First-principles data

Pd2Ge in P63/mmc, at 4.5 GPa
functional: SevenNet-0 (machine-learned potential)
V/N: 14.9 Å³ per atom

ZnCd₃O₄ in Pm3̄m
functional: SevenNet-l3i5 (machine-learned potential)
V/N: 13.0 Å³ per atom

GaInSbI in P3m1
functional: rev-vdW-DF2
V/N: 36.6 Å³ per atom

SnSi₂ in I4/mmm, -2.25% equibiaxial strain in (110)
functional: DFT (r2SCAN)
V/N: 18.8 Å³ per atom

Cd2Zn2Se3Te in Cm, -1.5% biaxial strain in the (001) plane
functional: Stillinger-Weber (force field)
V/N: 26.1 Å³ per atom

Zr₂Hf₂CN₃ in Imm2, -2% equibiaxial strain in (010)
functional: PET-OMAD-S (machine-learned potential)
V/N: 11.4 Å³ per atom

GeSb₂Se₂Te₂ in Imm2
functional: DFT-PBE
V/N: 30.5 Å³ per atom

ZrSnO₃ in Pm3̄m
functional: DFT-PBE
V/N: 14.7 Å³ per atom

LaB6 in Pm-3m, +3% biaxial strain in the (001) plane
functional: DFT-PBEsol
V/N: 10.6 Å³ per atom
lab value: unstrained LaB6 (Pm-3m): volume = 10.26 Å³/atom (diffraction)

ZrCo2 in Fd-3m, +1% biaxial strain in the (001) plane
functional: PET-OMat-S (machine-learned potential)
V/N: 13.8 Å³ per atom
lab value: unstrained ZrCo2 (Fd-3m): volume = 13.89 Å³/atom (diffraction)

ZnMgSSe in P3m1, +1% equibiaxial strain in (0001)
functional: DFT-PBE
V/N: 23.7 Å³ per atom

HfSi₃C₄ in P3m1
functional: PET-MAD-S 1.6 (machine-learned potential)
V/N: 11.7 Å³ per atom

WC-type niobium nitride
functional: DFT-PBE
V/N: 10.9 Å³ per atom
lab value: volume = 10.44 Å³/atom (diffraction)

TaNb3P4 in Cmmm
functional: PET-OMat-S (machine-learned potential)
V/N: 16.4 Å³ per atom

TaScBa₂O₆ in P4/mmm
functional: DFT-PBE
V/N: 14.4 Å³ per atom

NbPb₂ScO₆ in Pmm2
functional: MACE-MPA-0 (machine-learned potential)
V/N: 14.5 Å³ per atom

Al₈Ni₄Co₃Rh in P4/mmm, +1.2% uniaxial deformation along [001]
functional: PET-OMAD-S (machine-learned potential)
V/N: 11.8 Å³ per atom

HZO in C2/m
functional: MACE-MPA-0 (machine-learned potential)
V/N: 14.6 Å³ per atom

SnAs2CSe5 in P3m1
functional: rev-vdW-DF2
V/N: 21.5 Å³ per atom

Ag₂Ni in Immm
functional: MACE-MPA-0 (machine-learned potential)
V/N: 15.6 Å³ per atom

GeSn₂S₃Se₃ in P3m1
functional: PBE+D3(BJ)
V/N: 22.9 Å³ per atom

ScZn2Se3F in P-6m2, at 2 GPa
functional: DFT (r2SCAN)
V/N: 17.2 Å³ per atom

Cu in I4/mmm
functional: MACE-MPA-0 (machine-learned potential)
V/N: 12.1 Å³ per atom
lab value: Cu (Fm-3m): volume = 11.81 Å³/atom (diffraction)

tetragonal perovskite BTO, -1% equibiaxial strain in (001)
functional: PBEsol+U
V/N: 12.7 Å³ per atom
lab value: unstrained BaTiO3 (P4mm): volume = 12.85 Å³/atom (diffraction)